Calculated properties

Compound & Space group & Case & Functional & Remark & Result & experiment \\
\hline
MnCo3Pd & Imm2 & - & DFT (r2SCAN) & doubtful: the result may owe much to the strain of another method's geometry & density of states within about 0.2 eV of the Fermi level 0.776 states/eV per atom; spin polarisation near the Fermi level -59.09 %; largest spin moment on one atom 3.248 μB & - \\
As$_3$Te$_2$S$_2$ & #12 & - & DFT (PBEsol) & - & calculated band gap 0.00 eV & - \\
AlGaInTe$_3$ & #8 & +0.8% (001) biaxial strain & HSE06+D3 & - & volume 33.3 Å³ per atom & - \\
TaPbO$_3$ & #221 & - & DFT (PBEsol) & - & formation energy -2.09 eV per atom & - \\
HgAgF$_5$ & #71 & - & DFT (PBEsol) & - & volume 16.4 Å³ per atom & - \\
Zn$_3$Pt$_5$ & #65 & - & vdW-DF2 & - & formation energy -0.48 eV per atom & - \\
Al$_3$FeRu$_4$ & #123 & -2.25% uniaxial strain parallel to [001] & MS-PBEl & - & density of states within about 0.4 eV of the Fermi level 0.577 states/eV per atom; largest spin moment on one atom 2.331 μB & - \\
GaCuAu$_2$ & #123 & - & DFT (PBEsol) & without LO-TO splitting & highest zone-center phonon frequency 168 cm⁻¹ & - \\
VC (vanadium carbide) & #187 & - & PET-OMat-S (machine-learned potential) & - & volume 9.2 Å³ per atom & VC (Fm-3m): volume = 9.14 Å³/atom (diffraction) \\
ε1-Cu3Ge & Pmmn & +2.4% uniaxial strain along [010] & MACE-MPA-0 (machine-learned potential) & - & volume 12.9 Å³ per atom & - \\
Ni$_2$PtMnW$_2$ & #99 & +1.6% (100) biaxial strain & DFT (r2SCAN) & - & calculated band gap 0.00 eV & - \\
InCuSc2O4 & P-6m2 & - & MACE-MPA-0 (machine-learned potential) & - & lowest optical phonon at the zone centre (negative if imaginary) 36.17 cm⁻¹ & - \\
SrAg$_4$CS & #187 & using the Na$_4$SrCS cell parameters & DFT (PBEsol) & - & calculated band gap 0.00 eV & - \\
Al$_5$Ni$_2$RhCo$_2$ & #38 & - & DFT (PBEsol) & - & volume 11.9 Å³ per atom & - \\
Zr$_2$BiNaO$_6$ & #12 & - & DFT (PBEsol) & - & mean electronic relative permittivity 4.229; long-wavelength refractive index (mean over directions) 2.057 & - \\
beta-acetonitrile (C$_2$H$_3$N) & - & 1 GPa & r²SCAN+D3(BJ) & - & volume 8.9 Å³ per atom & C2H3N (Cmc21) at ambient pressure: volume = 10.74 Å³/atom (206 K, diffraction) \\
La4PtSeS2 & Imma & Imma order with 62% unlike pairs & r²SCAN+SOC & - & density of states within about 0.4 eV of the Fermi level 0.648 states/eV per atom & - \\
Al$_4$IrRh$_3$ & #123 & - & TM & - & density of states within about 0.2 eV of the Fermi level 0.277 states/eV per atom & - \\
KNbO$_3$ (potassium niobate) & #221 & - & DFT (PBEsol) & - & volume 12.6 Å³ per atom & KNbO3 (P4mm): volume = 12.98 Å³/atom (diffraction) \\
Ni$_4$Zr$_2$HfGe$_4$ & #71 & -0.5% uniaxial strain parallel to [100] & vdW-DF2 & - & density of states within about 0.4 eV of the Fermi level 0.445 states/eV per atom & - \\
Be$_2$Hg$_3$Se$_4$Te & #44 & - & hybrid DFT (HSE06) & - & volume 24.7 Å³ per atom & - \\
Al$_5$RhZr & #123 & - & DFT (LDA) & - & formation energy -0.66 eV per atom & - \\
ZnHg$_2$Sn$_2$Se$_5$ & #119 & - & DFT (r2SCAN) & - & calculated smallest direct gap 0.589 eV & - \\
RhScGe & #189 & +0.8% uniaxial strain parallel to [11$\bar{2}$0] & DFT (r2SCAN) & - & density of states within about 0.2 eV of the Fermi level 0.370 states/eV per atom; energy relative to the unstrained cell 0.674 meV/atom; uniaxial stress, positive in tension 1.528 GPa & - \\